{"compound": "CdSb4Te4", "space_group": "P-3m1", "method": "r2SCAN+D4", "bulk modulus K [GPa]": 35}
{"compound": "magnesium selenide", "space_group": "F-43m", "method": "r2SCAN+rVV10", "bulk modulus K [GPa]": 35, "lab value": "MgSe (Fm-3m): bulk modulus = 62.8 GPa (powder, energy-dispersive X-ray diffraction under pressure)"}
{"compound": "ScTi2C2N", "space_group": "I4/mmm", "method": "r2SCAN meta-GGA", "bulk modulus K [GPa]": 239}
{"compound": "YSiO2N", "space_group": "Pnma", "method": "r2SCAN meta-GGA", "bulk modulus K [GPa]": 242}
{"compound": "pyrite-type MgTe2", "space_group": "Pa-3", "method": "r2SCAN meta-GGA", "bulk modulus K [GPa]": 41}
{"compound": "Li4Mn3V(PO4)4", "space_group": "Pm", "method": "r2SCAN+U", "bulk modulus K [GPa]": 93}
{"compound": "Hf4FeC3P2", "space_group": "P21/m", "method": "r2SCAN meta-GGA", "bulk modulus K [GPa]": 194}
{"compound": "HfVO3", "space_group": "R-3", "method": "r2SCAN+U", "bulk modulus K [GPa]": 169}
{"compound": "LuAlB2O6", "space_group": "C2/c", "method": "r2SCAN meta-GGA", "bulk modulus K [GPa]": 232}
{"compound": "trititanium pentaoxide", "space_group": "P-1", "method": "r2SCAN+U", "bulk modulus K [GPa]": 192}
{"compound": "Mo2O2BrCl5", "space_group": "Pc", "method": "r2SCAN+U+rVV10", "bulk modulus K [GPa]": 17}
{"compound": "NdCoSi", "space_group": "I41md", "method": "r2SCAN meta-GGA", "bulk modulus K [GPa]": 72}
{"compound": "Zr2Fe3Si", "space_group": "P6_3/mmc", "method": "GGA-PBEsol", "bulk modulus K [GPa]": 183}
{"compound": "ZnInMoO4", "space_group": "Imma", "method": "r2SCAN+U", "bulk modulus K [GPa]": 169}
{"compound": "Ti2ReIr", "space_group": "P4/mmm", "method": "r2SCAN meta-GGA", "bulk modulus K [GPa]": 246}
{"compound": "HgGa2SnAs4", "space_group": "I-4", "method": "r2SCAN+rVV10", "bulk modulus K [GPa]": 66}
{"compound": "MgFe9Ga2", "space_group": "P-3m1", "method": "r2SCAN meta-GGA", "bulk modulus K [GPa]": 154}
{"compound": "L12 Mn3Ge", "space_group": "Pm-3m", "method": "r2SCAN meta-GGA", "bulk modulus K [GPa]": 84, "lab value": "Mn3Ge (hexagonal kagome, antiferromagnetic, P63/mmc): bulk modulus = 65.9 GPa (single crystal, 300 K, resonant ultrasound spectroscopy)"}
{"compound": "SnTaO3", "space_group": "C2", "method": "r2SCAN meta-GGA", "bulk modulus K [GPa]": 72}
{"compound": "Li2MnSiO4(O2)", "space_group": "P2_1/m", "method": "r2SCAN meta-GGA", "bulk modulus K [GPa]": 137}
{"compound": "SnGe7P16", "space_group": "Pm", "method": "r2SCAN meta-GGA", "bulk modulus K [GPa]": 22}
{"compound": "magnesium manganese orthosilicate olivine", "method": "r2SCAN+U+rVV10", "bulk modulus K [GPa]": 133}
{"compound": "InGaSbAs", "space_group": "P3m1", "method": "r2SCAN+rVV10", "bulk modulus K [GPa]": 54}
{"compound": "stannic selenide", "space_group": "Pa-3", "method": "r2SCAN+rVV10", "bulk modulus K [GPa]": 41}